At the optB88-vdW level, Ir₂NiSi₆ [I4/mmm] (remark: without LO-TO splitting) shows a highest optical phonon frequency at Γ of 385 cm^-1.
According to DFT-LDA, Mg₄GeBr₄ [P4̄3m] (remark: without LO-TO splitting) has a highest optical phonon frequency at Γ of 274 cm^-1.
According to PBE+rVV10L, WO₃ [Pm3̄m] (+1.6% biaxial strain in the (110) plane) (remark: without LO-TO splitting) has a highest optical phonon frequency at Γ of 574 cm^-1.
According to GGA-PBEsol, AlB2-type NbB₂ [P6/mmm] (+2.4% biaxial strain in the (0001) plane, other dimensions held) (remark: without LO-TO splitting) has a highest optical phonon frequency at Γ of 714 cm^-1.
At the PBE+D3(BJ) level, Ga₅Al₃Se₈ [P3m1] (+1% biaxial strain in the (0001) plane) (remark: without LO-TO splitting) shows a highest optical phonon frequency at Γ of 408 cm^-1.
According to PET-OMat-S (machine-learned potential), W₃Re [Immm] (remark: without LO-TO splitting) has a highest optical phonon frequency at Γ of 201 cm^-1.
According to DFT-LDA, rock-salt ScAs [Fm-3m] (-2% biaxial strain in the (001) plane) (remark: without LO-TO splitting) has a highest optical phonon frequency at Γ of 289 cm^-1.
According to MACE-MPA-0 (machine-learned potential), In₄GaAlAs₆ [Cm] (remark: without LO-TO splitting) has a highest optical phonon frequency at Γ of 314 cm^-1.
In experiments on unstrained GaSb (zinc blende, F-43m), the highest zone-centre phonon is 225.6 cm⁻¹ (Raman scattering). At the PET-MAD-S 1.6 (machine-learned potential) level, cubic GaSb (on the lattice of GaBi) (remark: without LO-TO splitting) shows a highest optical phonon frequency at Γ of 192 cm^-1.
At the GGA-PBEsol level, LaTiPt₂ [Fm3̄m] (remark: not the ground state; without LO-TO splitting) shows a highest optical phonon frequency at Γ of 157 cm^-1.
According to r²SCAN, LiPtIn2 [Fm-3m] (remark: without LO-TO splitting) has a highest optical phonon frequency at Γ of 306 cm^-1.
In experiments on unstrained BN (hexagonal, AA' stacking, P63/mmc), the highest zone-centre phonon is 1367 cm⁻¹ (infrared spectroscopy). According to PBEsol+D3(BJ), w-BN [P6₃mc] (+2% biaxial strain in the (11-20) plane) (remark: without LO-TO splitting) has a highest optical phonon frequency at Γ of 1098 cm^-1.
According to GGA-PBE, ZnAl6SnN8 [Pm] (remark: without LO-TO splitting) has a highest optical phonon frequency at Γ of 740 cm^-1.
At the GGA-PBE level, Sr₂SiCO₆ [R32] (+1% biaxial strain in the (0001) plane) (remark: without LO-TO splitting) shows a highest optical phonon frequency at Γ of 1343 cm^-1.
At the MACE-MPA-0 (machine-learned potential) level, Ta₂W₂CN [P2/m] (remark: without LO-TO splitting) shows a highest optical phonon frequency at Γ of 498 cm^-1.
In the lab, MgCO3 (R-3c) shows a highest zone-centre phonon of 1446 cm⁻¹ (single crystal, Raman). At the RPBE level, magnesite (MgCO₃) [R3̄c] (remark: without LO-TO splitting) shows a highest optical phonon frequency at Γ of 1405 cm^-1.
According to DFT-LDA, VWSi₂ [Pmmm] (remark: without LO-TO splitting) has a highest optical phonon frequency at Γ of 418 cm^-1.
At the PET-OMat-S (machine-learned potential) level, TiCoAl2 [P4/mmm] (remark: without LO-TO splitting) shows a highest optical phonon frequency at Γ of 395 cm^-1.
At the PET-MAD-S 1.6 (machine-learned potential) level, In₄P₂AsSb [Cm] (remark: without LO-TO splitting) shows a highest optical phonon frequency at Γ of 304 cm^-1.
According to GGA-PBE, ZnSiN₂ [R3m] (remark: without LO-TO splitting) has a highest optical phonon frequency at Γ of 985 cm^-1.
At the GGA-PBE level, GaAlAsSb [R3m] (+1.6% biaxial strain in the (0001) plane, other dimensions held) (remark: without LO-TO splitting) shows a highest optical phonon frequency at Γ of 303 cm^-1.
At the GGA-PBE level, B2 TiRu [Pm-3m] (+3.6% biaxial strain in the (111) plane) (remark: without LO-TO splitting) shows a highest optical phonon frequency at Γ of 224 cm^-1.
At the GGA-PBEsol level, LiVO₂ [R3̄m] (-2% uniaxial strain along [0001]) (remark: without LO-TO splitting) shows a highest optical phonon frequency at Γ of 621 cm^-1.
Experiment gives Si0.5Ge0.5 (diamond-type random alloy, Fd-3m) a highest zone-centre phonon of 490 cm⁻¹ (film, 300 K, Raman scattering). According to SCAN, zinc blende SiGe (remark: without LO-TO splitting) has a highest optical phonon frequency at Γ of 419 cm^-1.
According to SevenNet-0 (machine-learned potential), Ca₂TiMnO₆ [Fm3̄m] (remark: not the ground state; without LO-TO splitting) has a highest optical phonon frequency at Γ of 807 cm^-1.
According to PBE+D3(BJ), FeOCl-type TiNBr (remark: without LO-TO splitting) has a highest optical phonon frequency at Γ of 643 cm^-1.
According to PET-OMAD-S (machine-learned potential), Mg3Sb2 [P-3m1] (remark: without LO-TO splitting) has a highest optical phonon frequency at Γ of 243 cm^-1.
Experiment gives WSSe (P3m1) a highest zone-centre phonon of 422 cm⁻¹ (film, 1 layer, 10 K, Raman). According to PBE+D3(BJ), WSSe [P6̄m2] (-2% biaxial strain in the (0001) plane) (remark: without LO-TO splitting) has a highest optical phonon frequency at Γ of 434 cm^-1.
At the r²SCAN level, B2 ZrRu (+1.2% biaxial strain in the (001) plane) (remark: without LO-TO splitting) shows a highest optical phonon frequency at Γ of 180 cm^-1.
At the MACE-MPA-0 (machine-learned potential) level, ScGaN₂O₈ [P4̄] (remark: without LO-TO splitting) shows a highest optical phonon frequency at Γ of 908 cm^-1.
At the PET-OMAD-S (machine-learned potential) level, WMoSi₂C₄ [P3m1] (remark: without LO-TO splitting) shows a highest optical phonon frequency at Γ of 791 cm^-1.
At the SevenNet-l3i5 (machine-learned potential) level, rock salt ZrN (at 5 GPa) (remark: without LO-TO splitting) shows a highest optical phonon frequency at Γ of 479 cm^-1.